Experiment gives YVO4 (I41/amd) a highest zone-centre phonon of 891.1 cm⁻¹ (Raman).
Task: estimate the r2SCAN+rVV10 result for zircon-type yttrium orthovanadate (remark: without LO-TO splitting).
Answer: highest zone-center phonon 920 cm⁻¹